| compound | space group | case | theory | remark | result | lab value |
|---|---|---|---|---|---|---|
| MgAgHg | I4mm | neutral Mg vacancy | r²SCAN | - | change of the net moment by a vacancy 0.00 μB | - |
| NbS3-I | P-1 | - | r²SCAN | - | volume 20 Å³/atom | - |
| Pt2MnTa | I4/mmm | neutral Mn-site vacancy, under manganese-rich conditions | r²SCAN | - | formation energy 1.5 eV | - |
| Ga4MnLi3 | I4/mmm | (001)-oriented surface | RPBE | - | adsorption energy of N by RPBE -0.08 eV | - |
| Ti2MoPd | P4/mmm | - | RPA on RPBE's orbitals, for r²SCAN+rVV10's lowest face | - | surface energy by the RPA 2.24 J/m² | - |
| Ni4SrO8 | R-3m | - | r²SCANh | - | net magnetic moment 0.0 μB/atom | - |
| Ga5PtTm | P4/mmm | (100)-oriented surface | r²SCAN | - | surface energy 0.9 J/m2 | - |
| Tl2SnAs2O6 | R-3m | - | r²SCAN+rVV10 | - | net magnetic moment 0.0 μB/atom | - |
| La3SiN | Pnma | (001) surface | r²SCAN | perhaps lowered by a distortion | surface energy 0.7 J/m2 | - |
| Pt5AuS8 | F-43m | (100) surface | r²SCAN | - | surface energy 0.5 J/m2 | - |
| Zn3MgTe4 | I-42m | - | HSEsol | - | calculated band gap 2.4 eV | Zn3MgTe4 (alloy, F-43m): band gap 2.4 eV (UV-vis-NIR transmittance) |
| NdSbO4 | P21/c | - | r²SCAN | - | density 6.84 g/cm³; energy above competing phases -58 meV/atom | - |